C12H14N2O2S2 (P-1): calculated and measured properties

### Volume
| source | value | notes |
|---|---|---|
| r²SCAN+rVV10 | 9.67 Å³/atom | calculated |
| lab | 10.42 Å³/atom | 120 K, diffraction |